Task: estimate the HSE06 result for Cu3AsS4 (P-43m, cubic).
Answer: calculated minimum direct band gap 0.60 eV, calculated E_g^SOC 0.12 eV, calculated density 4.43 g cm⁻³ and formation energy ΔE_cp relative to the most competing phases 29 meV atom⁻¹
In the lab, Cu3AsS4 (Pmn21) shows a smallest direct gap of 1.44 eV (optical and photocurrent spectra) and a band gap of 1.24 eV. In the lab, Cu3AsS4 (enargite, Pmn21) shows a density of 4.45 g/cm³.